Crystal & Space group & System & Theory & Remark & Result & measured \\
\hline
lithium silver fluoride (LiAgF₂) & P6₃/mmc & (112̄0)-oriented surface, 7.3 Å film & PET-MAD-S 1.6 (machine-learned potential) & - & surface energy σ 0.68 J m⁻² & - \\
SeTeZr & - & 2D sheet & PBE & - & unit cell dimension a 3.879 Å; mean NN distance 2.770 Å; vertical distance between the top and bottom atoms 3.381 Å; avg. distance from Te to its 3 NNs 2.933 Å & - \\
Pt-Ga compound Pt₃Ga & R3̄m & - & r2SCAN & - & D(E) averaged from about 0.4 eV below to about 0.4 eV above EF 0.548 states/eV per atom & - \\
cesium rubidium oxide (CsRb₇O₄) & P4̄3m & - & PBEsol & - & electron effective mass 0.34 m₀ & - \\
NOScV(112̄0) surface & R3m & 4.5 Å film & PBEsol & doubtful & D(E) averaged from about 0.2 eV below to about 0.2 eV above EF 0.654 states/eV per atom & - \\
C₂Hf₅N₄Zr & C2/m & - & PBEsol & - & volume 11.8 A^3/atom & - \\
Ru-Co-Ni-Cu compound RuCoNiCu & I4̄m2 & (100)-oriented surface, 5.3 Å film & LDA & - & D(E) averaged from about 0.2 eV below to about 0.2 eV above EF 1.859 states/eV per atom & - \\
MoO3-II & P21/m & - & r2SCAN & - & calculated largest energy gap near the Fermi level 2.329 eV; calculated HOMO-LUMO gap 2.329 eV & MoO3 (orthorhombic, Pnma): band gap = 3.03 eV (powder, UV-vis diffuse reflectance) \\
Pd₃PtS₄Se₄ & P1̄ & - & PBEsol & - & ΔHf -0.29 eV atom⁻¹ & - \\
scandium indium copper oxide (Sc₂InCu₃O₆) & C2/m & - & r2SCAN & - & electron effective mass 0.75 m₀ & - \\
2H-Se₂W & - & tantalum at the tungsten position, under +0.8% of biaxial strain in the (0001) plane, 12.5% Ta & PBE+D3(BJ) & - & unit cell dimension a 3.307 Å; c-axis length 12.65 Å; average distance from the impurity site to the 6 nearest atoms 2.564 Å; ΔV_atom/V_atom -0.755 % & - \\
baddeleyite (O₂Zr) & - & - & rigid-ion Morse (force field) & - & volume 11.8 A^3/atom & volume = 11.74 Å³/atom (diffraction) \\